According to PBE, tetragonal strontium titanium oxide (-3% isotropic strain within the (001) plane) has a strain energy Es of 22.51 meV atom⁻¹ and a ⟨σ∥⟩ (tension positive) of -9.810 GPa.
According to AM05, a sheet of InS (-1.2% uniaxial strain along a shortest lattice vector) (remark: doubtful) has a hole conductivity effective mass (directional harmonic mean) of 3.558 m₀.
According to HSEsol, TiMgGeO5 (Amm2) has a calculated direct band gap of 4.563 eV.
At the HSE06@PBE level, a two-dimensional (2D) nanosheet of WPCl (remark: doubtful) shows a conduction band minimum below the vacuum level of 5.13 eV.
At the LDA level, CuPt-ordered Ga2PAs shows a density of 4.909 g/cc and a mean nearest-neighbor separation of 2.357 Å.
According to PBEsol, Ge7C (P3m1) has a density of 5.356 g/cc, a mean nearest-neighbor separation of 2.281 Å, a unit cell dimension a of 3.835 Å, a cell parameter along the c axis of 12.67 Å and an average of the 4 shortest interatomic distances from the C site of 2.210 Å.
According to PBE, Ni2RuCuAl2 (P-4m2) (at 5 GPa) has a volume per atom of 14.7 Å³/atom.
At the r2SCAN+D3(BJ) level, GaInSe2 (P-6m2) shows a calculated direct band gap of 0.844 eV.
At the PBEsol level, Al2GaScLu4O12 (R3) (uniaxial strain ∥ [1-100]: +2.4%, transverse dimensions constant) shows a uniaxial tensile stress (negative in compression) of 7.278 GPa.
At the r2SCAN level, hcp aluminium (P63/mmc) shows a density of states within about 0.2 eV of the Fermi energy of 0.381 states/eV per atom, an average Fermi velocity of 15.28 10⁵ m/s, a polycrystalline shear modulus in the Voigt-Reuss-Hill approximation of 30.48 GPa, a polycrystalline Young's modulus (Hill) of 82.07 GPa, a C11 of 143.3 GPa and a C12 of 66.93 GPa. Measurements on Al (Fm-3m) find a shear modulus of 26.1 GPa (293 K) and a Young's modulus of 72 GPa (pure, soft).
At the PBEsol level, GeZr3O8 (P-4m2) shows an electron effective mass of 0.35 m₀.
At the HSE06 level, anti-CdCl2-type Cs2O (R-3m) (+2% biaxial strain in the (0001) plane) shows a calculated direct band gap of 2.528 eV. As measured, unstrained Cs2O (R-3m) has a smallest direct gap of 2.2 eV (powder, 4.2 K, optical absorption).
At the PBE level, GeSi2C3 (P63mc) shows an E_f of -0.04 eV per atom.
At the PW91 level, Zr2SrBaO6 (Pmm2) (remark: doubtful: the cell's symmetry or starting geometry may have kept it from a lower structure) shows a calculated band-gap energy of 3.22 eV.
According to LAK, GeSb2S4 (R3m) has a hole conductivity effective mass (directional harmonic mean) of 0.362 m₀.
According to PBE, face-centered cubic titanium (uniaxial [110] strain of +0.8%) has a volume per atom of 17.3 Å³/atom. In experiments on unstrained Ti (P63/mmc), the volume is 17.66 Å³/atom (diffraction).
According to PBE, Ni3Co3FeMn (P-4m2) (+2% isotropic strain within the (001) plane) has a density of states within about 0.2 eV of the Fermi energy of 1.077 states/eV per atom, an electron spin polarization in an energy window around EF of -25.36 %, a maximum atom-resolved spin moment of 2.976 Bohr magnetons, a strain energy Es of 4.726 meV atom⁻¹ and a ⟨σ∥⟩ (tension positive) of 3.156 GPa.
According to PBE, ZrGa2-type Al2Ti (uniaxial [010] strain of -1%) has a volume per atom of 15.9 Å³/atom. Experiment gives unstrained Al2Ti (Cmmm) a volume of 16.09 Å³/atom (diffraction).
According to LDA, Sn2GeSi (Pmm2) (remark: without LO-TO splitting) has a highest phonon wavenumber at q = 0 (without LO–TO splitting) of 347 cm⁻¹.
At the HSE06@PBE level, Ge5SiN8 (Pm) shows a calculated band-gap energy of 3.73 eV.
According to PBEsol, CsSi (cesium monosilicide) (I41/acd) has a calculated band-gap energy of 1.09 eV.
According to HSE06, LaNbO4 (lanthanum orthoniobate) (Pmc21) has a calculated band-gap energy of 4.15 eV. When LaNbO4 (monoclinic fergusonite, C2/c) is measured, the band gap is 4.35 eV (powder, UV-vis diffuse reflectance).
According to LDA, CdCsI2Br (Pmmm) (uniaxial [010] strain of +1.2%) has a lowest Γ-point phonon frequency excluding acoustic modes (imaginary reported as negative) of 18.60 cm⁻¹.
According to PBEsol, Nb5HfC3Ge3 (P3m1) has an E_f of 0.17 eV per atom.